formula & space group & case & observed & theory & remark & result \\
\hline
ZrPo & P6$_{3}$/mmc & - & volume = 24.30 Å³/atom (diffraction) & N12 & - & mean atomic volume 25.4 A^3/atom \\
ordered Ca$_{2}$Mg$_{0.5}$Cd$_{0.5}$PAs & Cm & +0.5% biaxial strain in the (001) plane & - & GGA-PBEsol & - & m$_{h}$* (harmonic average over directions) 0.866 m0; elastic strain energy 0.342 meV per atom; average in-plane stress (σ$_{xx}$ + σ$_{yy}$)/2 (tensile > 0) 0.517 GPa \\
ordered In$_{0.6}$Al$_{0.4}$Sb$_{0.6}$As$_{0.4}$ & Cm & - & - & vdW-DF-C09 & doubtful: the gap is so narrow that the bands may be crossed or inverted & calculated E$_{g}$ (direct) 0.069 eV \\
Co5Pt4Ni & Pmmm & - & - & HSE & doubtful: it includes the strain energy of another functional's geometry & formation enthalpy -0.32 eV/atom \\
CS$_{2}$ & Pbcn & - & - & HSE06+D3 & doubtful & average electron effective mass 1.52 m0 \\
ZrCd3 & Pm-3m & - & - & GGA-PBEsol & - & formation enthalpy -0.14 eV/atom \\
Ti2Co5NiAl4 & I4/mmm & +1.5% uniaxial strain along [001] & - & GGA-PBEsol & - & near-Fermi-level density of states (DOS, window half-width ≈ 0.4 eV) 0.700 states/eV per atom; elastic strain energy 1.459 meV per atom; uniaxial tensile stress (negative in compression) 1.825 GPa \\
HgInGa$_{4}$S$_{8}$ & P$\bar{4}$2m & - & - & r²SCAN & - & near-Fermi-level density of states (DOS, window half-width ≈ 0.4 eV) 0.179 states/eV per atom \\
V$_{3}$Si$_{4}$Ge$_{2}$ & C2 & - & - & SCAN+rVV10 & doubtful: it includes the strain energy of another functional's geometry & formation enthalpy -0.36 eV/atom \\
kesterite CdCu$_{2}$GeSe$_{4}$ & - & - & - & GGA-PBEsol & - & mean atomic volume 22.8 A^3/atom \\
L12 TiAl3 & Pm-3m & -3% uniaxial strain along [110] & - & revTPSS & - & near-Fermi-level density of states (DOS, window half-width ≈ 0.2 eV) 0.574 states/eV per atom; Fermi-surface average of v$_{F}$ 5.142 10⁵ m/s; elastic strain energy 10.39 meV per atom; uniaxial tensile stress (negative in compression) -7.057 GPa \\
Ba$_{2}$CdBi$_{2}$ & Cmc2$_{1}$ & - & - & r²SCAN & - & mean atomic volume 40.3 A^3/atom \\